First-principles data

We ran r2SCAN with HSE06 band edges on the point defect Si_B in B6Ba2MgO12 (R-3) (in the growth that favours it most) and found that its E_form at the VBM (q = +1) is -1.45 eV, its E_form at the VBM (q = 0) is 3.21 eV and its E_form at the VBM (q = -1) is 7.23 eV.

We ran r2SCAN with HSE06 band edges on the point defect Cr_Cu in Cu3La3Sb4 (I-43d) and found that its no. of unpaired e⁻ (charge 0) is 5.

We ran r2SCAN with HSE06 band edges on Y vacancy in rock-salt YN (Fm-3m) (in the growth that favours it most) and found that its E_form at the VBM (q = +3) is 5.07 eV, its E_form at the VBM (q = -2) is 7.87 eV and its E_form at the VBM (q = -3) is 8.14 eV.

We ran r2SCAN+rVV10 on the (101) face of CuGaSeTe (I212121) (Cu termination above Se, from the bulk band edges) and found that its valence band maximum below the vacuum level is 4.9 eV.

We ran r2SCAN with HSE06 band edges on As on Si's site in Bi2Si3O9 (P63/m) and found that its zero-phonon energy for hole capture at a centre of charge -1 is 2.64 eV, its relaxation energy E_rel (hole capture, initial charge -1) is 1.58 eV, its mean phonon energy of the q → q + 1 hole-capture transition with q = -1 is 47 meV, its lower limit of the Huang-Rhys parameter for hole capture at q = -1 is 33.6, its classical energy barrier for hole capture by multiphonon emission at charge -1 is 0.18 eV and its emission peak energy for radiative hole capture in charge state -1 is 1.06 eV.

We ran HSE06 on Al_Si-Ge_Si in silicon (Si) (remark: shallow levels aren't counted) and found that its only stable charge state is -1 e.

We ran r2SCAN+rVV10 on the (010) face of C16H20CoN14S2 (P-1) (H (out of 3 H) termination above 2 H (out of H2N2), C (out of CH), C, H (out of CH), 2 N (out of H2N2), 2 H (out of 3 H) and CHN, from the bulk band edges) and found that its E_vac − E_CBM is 2.5 eV.

We ran r2SCAN+rVV10 with HSE06 band edges on the point defect Zn_Sb in Ba2Sb2Zn (Ibam) and found that its zero-phonon energy for hole capture at a centre of charge 0 is 0.46 eV, its relaxation energy E_rel (hole capture, initial charge 0) is 0.24 eV, its mean phonon energy of the q → q + 1 hole-capture transition with q = 0 is 11 meV, its lower limit of the Huang-Rhys parameter for hole capture at q = 0 is 21.4 and its classical energy barrier for hole capture by multiphonon emission at charge 0 is 0.05 eV.

When the (001) face of alpha-Ba2F8Zr (F termination above 2 F) is calculated with r²SCAN, the out-of-plane displacement of outer fluorine atoms (positive away from the slab centre) is -0.17 Å.

We ran r²SCAN on a randomly mixed alloy of Cu2HgGe0.133Sn0.867S4 (I-42m) and found that its average volume per atom is 21 Å^3/atom.

We ran r²SCAN on the (110) face of NbPt4Rh (Cmmm) (a half layer of Rh termination above Pt) and found that its surface energy per unit area is 2.4 J/m².

When Ga_In-O_i in bixbyite indium(III) oxide is calculated with HSE06, the binding energy Eb for Ga_In (q = 0) + O_i (q = +2) → (Ga_In-O_i) (q = +2) (positive means attraction) is 0.61 eV, the binding energy Eb for Ga_In (q = 0) + O_i (q = +1) → (Ga_In-O_i) (q = +1) (positive means attraction) is 0.54 eV and the binding energy Eb for Ga_In (q = 0) + O_i (q = 0) → (Ga_In-O_i) (q = 0) (positive means attraction) is 0.45 eV.

When F on O's site in akimotoite (MgSiO3) (R-3) is calculated with HSE06, the (+1/-1) defect level above the top of the valence band is 6.88 eV and the (+1/-1) defect level below the bottom of the conduction band is 1.26 eV.

When KMgSb (P4/nmm) is measured, the volume is 31.65 Å³/atom (diffraction). We ran r2SCAN+rVV10 on KMgSb (P4/nmm) and found that its average volume per atom is 31 Å^3/atom.

When the point defect As_P in BaGe2P2 (P42mc) (in the growth that favours it most) is calculated with r2SCAN with HSE06 band edges, the E_form at the VBM (q = 0) is 0.07 eV.

When Hf_Ga-Sn_Ga in beta-gallium(III) oxide is calculated with HSE06 (remark: at or just beyond a band edge in HSE06), the (+2/0) defect level above the top of the valence band is 4.31 eV and the (+2/0) defect level below the bottom of the conduction band is -0.12 eV.